Si2 Ti1 Zr1, thin film exposing the (100) face, about 7 Å thick (on the ordered crystal's own axes), with Co for the outermost Ti; PBE; computed band gap E_g 0.0 eV
TaTiRu2 (P4/mmm), (110) surface, 4.4 Å film; PBEsol; computed band gap E_g 0.0 eV
Te1 Zn1, (110) slab, 8.7 Å film; HSEsol; computed band gap E_g 2.5 eV [observed: bulk Te1 Zn1 (zinc blende, F-43m): band gap 2.25 eV]
Hf1 O4 Zr1 (Cmmm); AM05; computed band gap E_g 3.5 eV
In2 P3 Tl1 (P3m1); r2SCAN; computed band gap E_g 0.3 eV
As2 Ga3 P1 (Imm2), (010) slab, 11.8 Å film; HSE06@PBE; computed band gap E_g 1.6 eV
Al1 Ga1 N2, thin film exposing the (110) face, about 8 Å thick ({100} on the underlying cubic axes); HSE06; computed band gap E_g 2.2 eV
Fe1 Ni2 Pt1 (Imma), (110) slab, 6.3 Å film; PBEsol; computed band gap E_g 0.0 eV
Bi1 Sb3 Se2 Te4 (Cm), two-dimensional (2D) nanosheet, 3 layers; HSE06; computed band gap E_g 0.5 eV
Cu3 In2 O6 Sc1 (C2/m), (010) slab, 14.8 Å film; HSE06; computed band gap E_g 1.7 eV
Mg3 S1 Te2 (P-3m1), (11-20) slab, 6.0 Å film; HSE06; computed band gap E_g 0.7 eV
Mo1 Nb2 S4 Se4 W1 (Pm); rVV10; computed band gap E_g 0.0 eV
O2 Si1 (I-4), (110) slab, 6.3 Å film; HSE06@PBE; computed band gap E_g 5.3 eV [observed: bulk O2 Si1 (amorphous, fused silica): band gap 9.0 eV (298 K)]
Ge3 Si1 (P-4m2); HSE06; computed band gap E_g 0.9 eV
Al1 N2 Y1 (R-3m); LDA; computed band gap E_g 0.6 eV
B20 RhSi (P213), (001) slab, 7.1 Å film; HSE06; computed band gap E_g 0.0 eV
cubic Cs2ZrI6, (111) slab, 6.7 Å film; HSE06@PBE; computed band gap E_g 3.3 eV
Ba2 Si6 Sr1 (C2/m), (010) slab, 4.0 Å film; LDA; computed band gap E_g 0.0 eV
As1 In2 Sb1 (P-4m2); LAK; computed band gap E_g 0.0 eV [observed: InAs0.50Sb0.50 (alloy, zinc blende, F-43m): band gap 0.11 eV (film, 5 K, magneto-infrared transmission)]
Ag2 O2 Sr1 (I41/amd); PBE+D3(BJ); computed band gap E_g 1.6 eV
Cd1 Mg1 O6 Zn4 (Cm); LDA; computed band gap E_g 0.6 eV
rock-salt ZnO (Fm-3m), (001) surface, 10.7 Å film; LDA (VWN); computed band gap E_g 0.8 eV [observed: bulk ZnO (phase not stated): band gap 3.2 eV (probably optical gap)]
Bi1 Sb3 Te6 (Cm), two-dimensional (2D) nanosheet, 2 layers; HSE06; computed band gap E_g 0.7 eV [observed: bulk Bi1 Sb3 Te6 (alloy, R-3m): band gap 0.17 eV (FTIR absorption edge)]
As1 Ga1 Ta1 (C2), (001) slab, 18.0 Å film; PBEsol; computed band gap E_g 0.0 eV